Calculated properties

Pd2GaAl2 in C2/m, monoclinic
functional: DFT (r2SCAN)
unit-cell parameter a: 7.306 Å
unit cell dimension b: 4.220 Å
unit cell dimension c: 5.182 Å
ρ_calc: 6.995 g/cm3
mean nearest-neighbour distance: 2.526 Å
mean separation ⟨d⟩ between gallium and its 6 closest neighbors: 2.574 Å

Sr2Au2ZnSi5 in Amm2, -0.5% uniaxial strain along [100]
functional: DFT (r2SCAN)
unit-cell parameter a: 6.244 Å
unit cell dimension b: 6.201 Å
unit cell dimension c: 10.17 Å
ρ_calc: 6.538 g/cm3
mean nearest-neighbour distance: 2.676 Å
shortest Zn–X distance (X in the first shell): 2.587 Å

Cr2FeAl in Pmmm, orthorhombic, (001) biaxial strain, ε = +2.4%
functional: DFT (PBEsol)
remark: doubtful
unit-cell parameter a: 2.964 Å
unit cell dimension b: 3.967 Å
unit cell dimension c: 4.036 Å
ρ_calc: 6.538 g/cm3
mean nearest-neighbour distance: 2.476 Å
shortest Al–X distance (X in the first shell): 2.476 Å

BeSe (beryllium selenide) in P42/mnm, tetragonal
functional: DFT (r2SCAN)
unit-cell parameter a: 6.274 Å
unit cell dimension c: 3.669 Å
ρ_calc: 4.047 g/cm3
mean nearest-neighbour distance: 2.215 Å
shortest Se–X distance (X in the first shell): 2.215 Å
maximum distance from Se to its first-shell neighbors: 2.263 Å
measured: BeSe (sphalerite, F-43m): density = 4.315 g/cm³

CdZn3Hg2S5Se in Cm, monoclinic, (001) biaxial strain, ε = +2.4%
functional: hybrid DFT (HSE06)
unit-cell parameter a: 18.15 Å
unit cell dimension b: 4.107 Å
unit cell dimension c: 7.910 Å
ρ_calc: 5.499 g/cm3
mean nearest-neighbour distance: 2.452 Å
shortest Hg–X distance (X in the first shell): 2.542 Å

Hg2SeTe in P3m1, +0.75% uniaxial strain along [1-100]
functional: DFT (r2SCAN)
unit-cell parameter a: 4.531 Å
unit cell dimension c: 14.75 Å
ρ_calc: 7.744 g/cm3
mean nearest-neighbour distance: 2.737 Å
shortest Se–X distance (X in the first shell): 2.676 Å
maximum distance from Se to its first-shell neighbors: 2.736 Å

chalcopyrite magnesium silicon arsenide in I-42d, tetragonal
functional: DFT (r2SCAN)
unit-cell parameter a: 5.916 Å
unit cell dimension c: 10.69 Å
ρ_calc: 3.589 g/cm3
mean nearest-neighbour distance: 2.424 Å
shortest Si–X distance (X in the first shell): 2.359 Å
maximum distance from Si to its first-shell neighbors: 2.359 Å
measured: a = 5.908, c = 10.6 Å

SrGa4O7 in C2/c, monoclinic, ε_[001] = +1.6%, uniaxial
functional: hybrid DFT (HSE06)
unit-cell parameter a: 13.47 Å
unit cell dimension b: 9.201 Å
unit cell dimension c: 5.810 Å
ρ_calc: 4.595 g/cm3
mean nearest-neighbour distance: 1.882 Å
shortest O–X distance (X in the first shell): 1.800 Å
measured: SrGa4O7 (C2/c): a = 13.462, b = 9.22, c = 5.708 Å (powder XRD, on the paper's own axes)